When rhombohedral GeTi₃O₈ in No. 160 is calculated with MS2, the calculated energy band gap is 4.00 eV.

We ran HSE06@PBE on the (10-10) surface of MgCdSe2 in P63mc (11.2 Å film) and found that its calculated energy band gap is 1.99 eV.

When monoclinic PbGe₃SSe₃ in No. 6 is calculated with HSE06@PBE, the calculated energy band gap is 1.10 eV.

We ran HSE06@PBE on the rhombohedral SnGeSeTe (112̄0) surface in No. 160 (thickness t = 8.5 Å) and found that its calculated energy band gap is 1.16 eV.

When a 2D slab of monoclinic CdSbSe₃ in No. 12 (thickness 1 layer) is calculated with PBE0@PBE, the calculated energy band gap is 2.30 eV.

When monoclinic SnPt₂S₆ in No. 12 is calculated with rev-vdW-DF2, the calculated energy band gap is 0.95 eV.

We ran LDA on the orthorhombic SiSn (100) surface in No. 51 (H-terminated 8.3 Å slab) and found that its calculated energy band gap is 1.04 eV.

When a 2D slab of chromium(III) oxide chloride is calculated with PBE+U, the calculated energy band gap is 1.77 eV.

We ran HSE03 on a 2D slab of monoclinic CaMg₂I₆ in No. 12 (2 ML) and found that its calculated energy band gap is 4.40 eV.

When tetragonal LiAg in No. 123 is calculated with PBEsol, the calculated energy band gap is 0.00 eV.

We ran r2SCAN on a sheet of Hf2Zr2Se3S5 and found that its calculated energy band gap is 1.11 eV.

We ran PBEsol on the monoclinic YScN₂ (010) surface in No. 12 (thickness t = 8.3 Å) and found that its calculated energy band gap is 0.27 eV.

We ran MS2 on a 2D slab of hexagonal SnSSe in No. 186 (2 ML) and found that its calculated energy band gap is 1.13 eV. Experiment gives SnSSe (alloy, P-3m1) a band gap of 1.59 eV (nanostructure, diffuse reflectance).

When a 2D slab of monoclinic SnPtSe₄ in No. 12 (thickness 1 layer) is calculated with PBE, the calculated energy band gap is 0.89 eV.

When the (001) surface of rock-salt MgSe in Fm-3m (16.3 Å film) is calculated with r2SCAN, the calculated energy band gap is 2.52 eV. Experiment gives bulk MgSe (zincblende, F-43m) a band gap of 4.0 eV.

When spinel cobalt rhodium oxide is calculated with LDA (remark: doubtful: the gap is so narrow that the bands may be crossed or inverted), the calculated energy band gap is 0.02 eV.